Calculated properties

lacroixite (NaAl(PO4)F) | derived from our DFT code (r2SCAN) and from AFQMC on cohesion (with the RPA's size correction) | E_coh/V (AFQMC): 0.534 eV/Å³
aluminum tin oxide (AlSnO3) (No. 162) | r2SCAN | net magnetic moment μ: 0.0 μB/atom
B19 AuCd (001) (No. 51) | r2SCAN | surface energy σ: 0.7 J/m^2
L21 ScAu2Al (110) | LDA | vacuum work function: 4.2 eV
zinc-blende GaAs (F-43m) | r2SCAN+rVV10 | atomic volume: 22 Å³ per atom [measured: volume = 22.59 Å³/atom (diffraction)]
Ga2AlAsS3 (31-1) (No. 8) | r2SCAN+rVV10 | surface energy σ: 0.7 J/m^2
chalcopyrite AgInS2 (I-42d), (211) surface | r2SCAN | surface energy σ: 0.6 J/m^2
GaPSe2S2 (No. 14) | HSE06 | ΔHf: -0.4 eV per atom
intermetallic NdFe2Al (No. 51) | r2SCAN (remark: 4f moments left out; the magnetic order is undecided) | maximum on-site magnetic moment: 2.53 Bohr magnetons | saturation magnetic polarisation Js: 0.66 T | abs(P(EF)): 4 % | energy gain of the FM state over the most stable alternative spin configuration: 1 meV per magnetic atom
potassium tin arsenide (KSn3As3) (No. 62) | AMSET (on r2SCAN's bands) | electron mobility (μe) of the cell's absorber: 177.0 cm2/V·s | hole drift mobility in the PV cell: 82.7 cm2/V·s
Cu2Sb-type manganese aluminum germanide | r2SCAN | maximum on-site magnetic moment: 2.56 Bohr magnetons | saturation magnetic polarisation Js: 0.62 T | abs(P(EF)): 45 % | energy gain of the FM state over the most stable alternative spin configuration: 24.3 meV per magnetic atom [measured: ordered moment = 1.7 μB (Cu2Sb type, for Mn, M(I) site), saturation magnetisation = 0.369 T (tetragonal, single crystal, 298 K, magnetization curves)]
gadolinium zirconate pyrochlore | HSE06 | calculated E_gap: 4.6 eV
CaTi2Ir2 (I4/mmm) | r2SCAN | modulus of elasticity in shear: 33 GPa | Young's modulus of elasticity: 93 GPa
rubidium manganese oxide (Rb3MnO3) (No. 14) | r2SCAN+U | maximum on-site magnetic moment: 3.12 Bohr magnetons | saturation magnetic polarisation Js: 0.00 T | energy gain of the FM state over the most stable alternative spin configuration: -32 meV per magnetic atom
potassium lead manganese oxide (K2Pb3MnO8) (No. 160) | HSE06 | atomic volume: 18 Å³ per atom
AgAl(SO4)2 (C2/m) | r2SCAN+rVV10 | calculated E_gap: 4.2 eV
magnesium gallium tin nitride (MgGa2SnN4) (No. 121) | G0W0 with spin-orbit coupling | calculated E_gap: 2.6 eV
K2GeAs2 (No. 72) | r2SCAN+rVV10 | net magnetic moment μ: 0.0 μB/atom
Rh3Pb2Se2 (R-3m) | derived from ABINIT (r2SCAN) and from the RPA on formation and cohesion (on r2SCAN's orbitals) | shift in formation energy E_f on going from DFT to RPA: 0.018 eV per atom
intermetallic CoGa4Al (No. 140) | PBEsol | atomic volume: 15 Å³ per atom
Na8As2Se (No. 12) | r2SCAN+rVV10 | bulk modulus K: 23 GPa
Hg3Se2F2 (No. 199) | r2SCAN+rVV10 | net magnetic moment μ: 0.0 μB/atom
yttrium aluminum silicide (YAlSi) (No. 63) | revTPSS | theoretical density: 4.13 g/cm^3 | density of states at the Fermi level: 0.30 per eV per atom
Hf3Pt3Sb4 (I-43d), compare: mixture | BEEF-vdW | BEEF-vdW formation energy: -0.623 eV per atom | formation energy uncertainty from the BEEF-vdW ensemble: 0.225 eV per atom | spread in the energy relative to the mixture of competing phases: 79 meV/atom | share of ensemble functionals that energetically favor it over the mixture of competing phases: 16 %
Ag2AsSe3 (Imm2) | r2SCAN | modulus of elasticity in shear: 9 GPa | Young's modulus of elasticity: 25 GPa
intermetallic Fe3Pd8 (20-5) (No. 12) | r2SCAN | vacuum work function: 4.7 eV
titanium tungsten phosphide (TiWP2) (No. 44), (110) surface plane | r2SCAN | surface energy σ: 2.3 J/m^2
ordered Cd0.5Zn0.5Te (No. 122) | r2SCAN+rVV10 | atomic volume: 31 Å³ per atom
CdZn4Se5 (I-4m2) | HSE06+D3 | atomic volume: 23 Å³ per atom
intermetallic Zr3Co8Zn (No. 160) | r2SCAN | maximum on-site magnetic moment: 1.57 Bohr magnetons | saturation magnetic polarisation Js: 0.67 T | abs(P(EF)): 49 % | energy gain of the FM state over the most stable alternative spin configuration: 12 meV per magnetic atom
Cu9S5 (R-3m), (01-15) surface | PBEsol (remark: perhaps lowered by a distortion) | surface energy σ: 0.3 J/m^2
strontium arsenide (Sr3As14) (No. 14) | r2SCAN | ΔHf: -0.5 eV per atom